Calculated properties

Task: estimate the r2SCAN meta-GGA result for tetragonal NbAg4 [I4/m, No. 87].
Answer: density of states within about 0.2 eV of the Fermi energy 0.908 states/eV per atom

Q: What does r2SCAN+SOC give for trigonal Ni2AuSn2 [P3m1, No. 156] (pressurized to 3 GPa)?
A: The density of states within about 0.2 eV of the Fermi energy is 0.374 states/eV per atom.

Task: estimate the rVV10 result for monoclinic ZrWSe4 [P2/m, No. 10] (with the lattice vectors of ZrTiSe4).
Answer: density of states within about 0.2 eV of the Fermi energy 0.699 states/eV per atom

Task: estimate the sX-LDA result for tetragonal MgTa2Zr [P4mm, No. 99].
Answer: density of states within about 0.2 eV of the Fermi energy 0.847 states/eV per atom

Q: What does r2SCAN+rVV10 give for tetragonal TiMo7 [P4/mmm, No. 123] ((001) in-plane biaxial strain of -2%)?
A: The density of states within about 0.2 eV of the Fermi energy is 0.473 states/eV per atom, the E_strain is 20.63 meV atom⁻¹ and the half-trace of the in-plane stress tensor (compression negative) is -11.07 GPa.

Q: What does HSE06+D3(BJ) give for monoclinic V2PtS4Se2 [C2/m, No. 12]?
A: The density of states within about 0.2 eV of the Fermi energy is 0.206 states/eV per atom, the DOS spin polarization near EF is 39.66 % and the largest local magnetic moment (spin contribution) is 1.301 Bohr magnetons.

Q: What does v2-sregTM give for cubic CaFeO3 [Pm-3m, No. 221] (with the lattice vectors of BaFeO3)?
A: The density of states within about 0.2 eV of the Fermi energy is 0.231 states/eV per atom, the DOS spin polarization near EF is -12.96 % and the largest local magnetic moment (spin contribution) is 3.135 Bohr magnetons.
Experimentally, CaFeO3 (Pnma) has an ordered moment of 3.5 μB (for Fe, the larger of two Fe moments, in a spiral model, at 15 K, by neutron diffraction, on a powder).

Q: What does r2SCAN meta-GGA give for tetragonal HfPdNi [I4mm, No. 107]?
A: The density of states within about 0.2 eV of the Fermi energy is 0.669 states/eV per atom, the mean Fermi velocity ⟨vF⟩ is 3.829 10⁵ m/s, the direction-averaged Drude plasma frequency is 4.732 eV, the ωp (basal plane) is 5.264 eV, the free-carrier plasma energy in the c direction is 3.428 eV and the ⟨ρλ⟩ (orientational average) is 10.49 10⁻¹⁶ Ω m².

Q: What does DFT (PBEsol) give for hexagonal YHfPt4Zn2 [P-6m2, No. 187]?
A: The density of states within about 0.2 eV of the Fermi energy is 0.394 states/eV per atom, the G_VRH is 53.21 GPa, the E_VRH is 143.9 GPa, the C11 is 242.1 GPa, the C12 is 143.2 GPa and the C13 is 111.0 GPa.

Q: What does HSEsol give for tetragonal TiPdAu [I4mm, No. 107] ((110) in-plane biaxial strain of -1.5%)?
A: The density of states within about 0.2 eV of the Fermi energy is 0.323 states/eV per atom, the mean Fermi velocity ⟨vF⟩ is 5.390 10⁵ m/s, the E_strain is 9.226 meV atom⁻¹ and the half-trace of the in-plane stress tensor (compression negative) is -6.698 GPa.

Q: What does DFT (PBEsol) give for tetragonal SrZn3Ga [I4mm, No. 107]?
A: The density of states within about 0.2 eV of the Fermi energy is 0.436 states/eV per atom.

Q: What does GAM give for rhombohedral BaPtSn2 [R-3m, No. 166]?
A: The density of states within about 0.2 eV of the Fermi energy is 0.369 states/eV per atom and the mean Fermi velocity ⟨vF⟩ is 6.086 10⁵ m/s.